Calculated properties

With TM, we obtain for ordered VReSe2.5Te1.5 (P3m1) (remark: doubtful: it includes the strain energy of another functional's geometry) an enthalpy of formation of -0.32 eV atom⁻¹.
When SrTiO3 (Pm-3m) is measured, the volume is 11.91 Å³/atom (diffraction). With SevenNet-l3i5+D3(BJ) (machine-learned potential), we obtain for SrTiO3 (Amm2) an atomic volume of 12.0 Å³/atom.
With WC, we obtain for AuBi3O6 (P2/m) a B0 of 98 GPa.
Calculations on MnNF (Pmn21) (at 4 GPa) with PBEsol (remark: doubtful: it relaxed to a cell whose proportions differ from the given one's by over 8%) yield a density of states within about 0.2 eV of the Fermi energy of 0.524 states/eV per atom and a largest on-site spin moment of 1.635 μB.
With AM05, we obtain for Mg5Zr4 (I4/mmm) (remark: doubtful: it includes the strain energy of another functional's geometry) an enthalpy of formation of 0.02 eV atom⁻¹.
With PET-OMAD-S (machine-learned potential), we obtain for Hf6GaSi (P-6m2) an enthalpy of formation of -0.29 eV atom⁻¹.
Calculations on Sr2Cu2SiGe5 (Amm2) with r²SCAN yield an atomic volume of 19.6 Å³/atom.
With PET-OMAD-S+D3(BJ) (machine-learned potential), we obtain for C31H16Br2N9 (P-1) (at 3 GPa) a lowest Γ-point phonon frequency excluding acoustic modes (imaginary reported as negative) of 31.72 1/cm.
With LDA, we obtain for RhPtAgAl (F-43m) (at 5 GPa) an atomic volume of 14.2 Å³/atom.
As measured, Mn3Ga (I4/mmm) has an ordered moment of 3 μB (powder, for Mn, neutron diffraction). Calculations on cubic Mn3Ga (Fm-3m) with HSE06 yield a density of states within about 0.2 eV of the Fermi energy of 0.317 states/eV per atom, a near-EF spin polarization of -7.65 % and a largest on-site spin moment of 4.427 μB.
With HSE06, we obtain for MgTiCl6 (R-3) an elastic modulus C33 of 64.17 GPa, an elastic modulus C44 of 23.99 GPa, a Poisson's ratio (Voigt–Reuss–Hill average) of 0.164, a longitudinal wave speed cL in a polycrystal of 4.428 km s⁻¹, a polycrystalline transverse sound velocity of 2.807 km s⁻¹ and a Debye temperature ΘD from the average sound velocity of 322.4 K.
With OFR2, we obtain for SbTeSe3 (P2_1/m) (at 6 GPa) a density of states within about 0.2 eV of the Fermi energy of 0.161 states/eV per atom.